First-principles data

compound  space group  system  lab value  theory  remark  result
TiCrO2Br2  Pmm2, No. 25  -  -  rVV10  -  mass per unit volume 4.399 g cm⁻³; average nearest-neighbour interatomic distance 2.182 Å; cell parameter a 3.409 Å; unit-cell edge length b 3.878 Å; c 8.330 Å; mean distance between the bromine site and the 2 closest atoms 2.549 Å
CaMnBi2  P4/nmm, No. 129  -  volume = 28.05 Å³/atom (diffraction)  MACE-MPA-0 (machine-learned potential)  -  cell volume per atom 28 Å^3/atom
ThRh2  Fd-3m, No. 227  -  -  SevenNet-0 (machine-learned potential)  -  G_VRH 14.67 GPa; VRH-averaged elastic modulus E 42.69 GPa; c11 161.4 GPa; c12 157.2 GPa; c44 39.27 GPa; Poisson's ratio (Voigt–Reuss–Hill average) 0.455
Zr5Al2C3  R-3m, No. 166  biaxially strained by -3% in the (0001) plane  -  DFT (PBEsol)  -  cell volume per atom 16 Å^3/atom
Y4HfZrO10  Amm2, No. 38  biaxially strained by +1.5% in the (100) plane  -  DFT (PBE)  -  effective mass of electrons 0.54 m0
Sn2CGe  R3m, No. 160  -  -  PET-MAD-S 1.6 (machine-learned potential)  -  cell volume per atom 22 Å^3/atom
CrMoC2  P4/mmm, No. 123  -  -  DFT (r2SCAN)  -  enthalpy of formation 0.0 eV per atom
Ta2O4S  C2/m, No. 12  -  -  DFT (PBEsol)  -  cell volume per atom 21 Å^3/atom
tungsten trioxide  P-42_1m, No. 113  -  WO3 (phase not stated): band gap = 2.8 eV (orthorhombic)  DFT (PBE)  -  theoretical energy band gap 1.3 eV
Zn3Si2GeN6  P31m, No. 157  under uniaxial strain of +1.6% in the [11-20] direction  -  DFT-LDA  -  theoretical energy band gap 0.0 eV
Au2Pb  Fd-3m  -  -  PET-OMAD-S (machine-learned potential)  -  lowest Γ-point phonon frequency excluding acoustic modes (imaginary reported as negative) -33.64 cm^-1
Li2TiWO6  P4/m, No. 83  -  -  DFT (r2SCAN)  -  theoretical energy band gap 1.9 eV
Ga2Al4PAs5  P3m1, No. 156  -  -  GFN1-xTB (tight binding)  -  cell volume per atom 22 Å^3/atom
bcc niobium  -  -  volume = 17.98 Å³/atom (diffraction)  WC  -  cell volume per atom 18 Å^3/atom
Cu2PdSn  P2_1/m, No. 11  biaxially strained by +0.5% in the (001) plane  -  DFT (PBEsol)  -  cell volume per atom 15 Å^3/atom
HfSeTe  P3m1, No. 156  -  -  rSCAN  doubtful: it includes the strain energy of another functional's geometry  enthalpy of formation -1.2 eV per atom
MgZnSe2  P-4m2, No. 115  biaxially strained by -0.5% in the (100) plane  -  DFT (PBEsol)  -  theoretical minimum direct band gap 1.600 eV
CdZnSe2  P3m1, No. 156  cell parameters taken from CdZnS2  -  GLLB-SC  -  effective mass of electrons 0.13 m0
Si2GeSn  R3m  -  -  PW91  -  mean density of states in a window of roughly ±0.2 eV centred on E_F 0.047 states/eV per atom
SnMgSeTe  R3m, No. 160  -  -  PBE+D3(BJ)  -  mass per unit volume 4.483 g cm⁻³; average nearest-neighbour interatomic distance 2.737 Å; cell parameter a 4.339 Å; c 23.83 Å; mean distance between the magnesium site and the 4 closest atoms 2.736 Å
MgSnZn2O4  P-42m, No. 111  under uniaxial strain of -1.6% in the [001] direction  -  DFT (PBE)  -  cell volume per atom 14 Å^3/atom
Pd2AuBi  Fm-3m, No. 225  -  -  DFT (r2SCAN)  -  theoretical energy band gap 0.0 eV
YLuSi2O7  C2  at 6 GPa  -  DFT (PBEsol)  -  cell parameter a 6.760 Å; unit-cell edge length b 8.696 Å; c 4.674 Å; mass per unit volume 5.325 g cm⁻³; average nearest-neighbour interatomic distance 1.726 Å; shortest bond length from O to its first coordination sphere 1.618 Å
Sn3Se2  P2_1/m, No. 11  -  -  DFT (r2SCAN)  -  mean density of states in a window of roughly ±0.2 eV centred on E_F 0.169 states/eV per atom
KSrLaWO6  F-43m, No. 216  -  -  DFT (r2SCAN)  doubtful  harmonic average of the effective mass of holes over crystal directions 2.136 m0
fluorite-type SnO2  Fm-3m  -  SnO2 (P42/mnm): bulk modulus = 212.3 GPa (single crystal, 298 K, ultrasonic pulse superposition)  DFT (PBE)  -  bulk elastic modulus 191 GPa
Pb3ZrTi2O9  Pmm2, No. 25  biaxially strained by +0.5% in the (001) plane  -  DFT (PBEsol)  -  cell volume per atom 13 Å^3/atom
Li2Sn2C3  R3m, No. 160  biaxially strained by +0.8% in the (0001) plane  -  DFT (PBE)  -  cell volume per atom 15 Å^3/atom
magnesium silicon arsenide  Pna2_1, No. 33  -  -  DFT-LDA  -  effective mass of electrons 0.37 m0
delta-molybdenum mononitride  P6_3mc, No. 186  biaxially strained by -3% in the (0001) plane  -  DFT (r2SCAN)  -  mean density of states in a window of roughly ±0.4 eV centred on E_F 0.414 states/eV per atom
GeSiO4  C2, No. 5  biaxially strained by -3.6% in the (001) plane  -  vdW-DF-cx  -  effective mass of electrons 0.79 m0
Cd2WMoO8  P2, No. 3  -  -  DFT (PBEsol)  -  enthalpy of formation -1.8 eV per atom